crystal  space group  system  method  result  measured
Tl₂SrTiS₄  P2₁2₁2  -  r2SCAN+rVV10  magnetic moment 0.00 μB/atom  -
Ag3Ge5As2P4  I-42m  -  r2SCAN  density 5.54 g/cm³; energy above competing phases 10 meV/atom; cohesive energy 3.42 eV/atom  -
LiCo₄GaO₈  F4̄3m  -  r2SCAN+U  density 5.73 g/cm³; energy above competing phases -32 meV/atom  -
Hf(TeO₃)₂  P2₁/c  -  Boltzmann equation in r2SCAN+rVV10  share of the lattice thermal conductivity that is tunnelling between modes at 300 K by the Boltzmann equation in r2SCAN 27.00 %; ratio of the best direction's lattice thermal conductivity to the worst's at 300 K by the Boltzmann equation in r2SCAN 1.35; lattice thermal conductivity in its worst direction at 300 K by the Boltzmann equation in r2SCAN 1.47 W/(m K); mean width of the phonons, as a share of their frequency, at 300 K by the Boltzmann equation in r2SCAN 3.50 %; mean lattice thermal conductivity in r2SCAN with dispersion forces at 300 K 1.78 W/(m K)  -
Ba2InUS6  P21/c  -  r2SCAN, with HSE06's ε∞  static dielectric constant 18.6  -
V₇SbO₂₀  P1  -  HSE06  calculated band gap 2.84 eV  -
LiGe₂Br₅  Cm  (100) facet  r2SCAN+rVV10  surface energy 0.14 J/m2  -
Ta4WGa3C  P6322  -  r2SCAN  density 14.05 g/cm³; energy above competing phases 6 meV/atom; cohesive energy 6.62 eV/atom; states at Fermi level 0.45 per eV per atom  -
orthorhombic MnGeN₂  -  -  r2SCAN  formation energy -0.40 eV/atom  -
GeB₂O₅  C2  -  HSE06  formation energy -2.13 eV/atom  -
LiFe3AlSi3N8  P-4  -  r2SCAN  density 4.02 g/cm³; energy above competing phases 115 meV/atom; cohesive energy 5.29 eV/atom; states at Fermi level 0.49 per eV per atom  -
Ge2TeSe  R-3m  -  Meep, on r2SCAN with the gap of HSE06  wire-grid extinction ratio at 193 nm 1.5 dB; wire-grid transmittance at 193 nm 14 %  -
Mg₂AsI₆Br  P3̄  (0001) facet  r2SCAN  surface energy 0.02 J/m2  -
TaAsP  C2/m  -  r2SCAN  volume 17.1 Å³/atom  -
Nb4N5  I4/m  -  r2SCAN  magnetic moment 0.00 μB/atom  -
Sr4IrO6  R-3c  -  r2SCAN  shear modulus 51 GPa; Young's modulus 133 GPa  -
Sc3IrSe3  Pm-3m  -  r2SCAN  magnetic moment 0.00 μB/atom  -
PtSiP₄  P2₁/c  -  r2SCAN  magnetic moment 0.00 μB/atom  -
BaSrBiZnO6  F-43m  -  r2SCAN  spin polarisation of the current, negative for the minority spin -50 %; lowest plasma frequency of any direction 2.56 eV; highest plasma frequency of any direction 2.56 eV; resistivity times mean free path 20.2 10⁻¹⁶ Ω m²; resistivity times mean free path, along the best axis 20.2 10⁻¹⁶ Ω m²; resistivity times mean free path, along the worst axis 20.2 10⁻¹⁶ Ω m²  -
ScBO₃  Cmcm  -  r2SCAN  volume 10.4 Å³/atom  ScBO3 (R-3c): volume 9.93 Å³/atom (diffraction)
Na₂AgPS₄  P2₁  -  r2SCAN  volume 21.8 Å³/atom  -
Y₃InN  Pm3̄m  -  anisotropic Eliashberg theory in r2SCAN  superconducting temperature by anisotropic Eliashberg theory in r2SCAN, with any correction for spin-orbit coupling 0.0 K  -
In₂S₃  Fddd  temperature: 300, bands: hse06, carriers: electrons, doping: 19  strained cells' levels (r2SCAN, without spin-orbit coupling)  electrons' deformation potential 0.7 eV  -
Sc2Zr3N6  C2/m  -  r2SCAN  bulk modulus 192 GPa  -
skutterudite IrP₃  -  -  HSE06  calculated band gap 0.72 eV  -
K2BaNiV2O8  P-3m1  -  r2SCAN+rVV10  density 4.29 g/cm³; energy above competing phases -16 meV/atom; cohesive energy 5.53 eV/atom  -
α-SnS  -  -  r2SCAN  magnetic moment 0.00 μB/atom  -
Cd₂AsBr  I4̄2d  -  r2SCAN+rVV10  density 5.15 g/cm³; energy above competing phases 48 meV/atom; cohesive energy 2.24 eV/atom  -
Ag₂SnTe₃  Cmc2₁  -  r2SCAN+rVV10  volume 33.0 Å³/atom  -
Hf2ReB2  P4/mbm  -  PBEsol  resistivity times mean free path 19.3 10⁻¹⁶ Ω m²; resistivity times mean free path, along the best axis 10.6 10⁻¹⁶ Ω m²; resistivity times mean free path, along the worst axis 32.7 10⁻¹⁶ Ω m²; spin polarisation of the current, negative for the minority spin 0.00 %  -
PbCoSiO₄  P2₁  -  r2SCAN+U  volume 14.2 Å³/atom  -
Ba₆SrBi₃F₈  P4/mmm  -  r2SCAN+rVV10, for the best-conducting or the mean polarisation  photon energy at which transitions between bands give an ε2 of 1 for the best-conducting or the mean polarisation 3.52 eV; energy of the lowest plasmon for the best-conducting or the mean polarisation 2.13 eV  -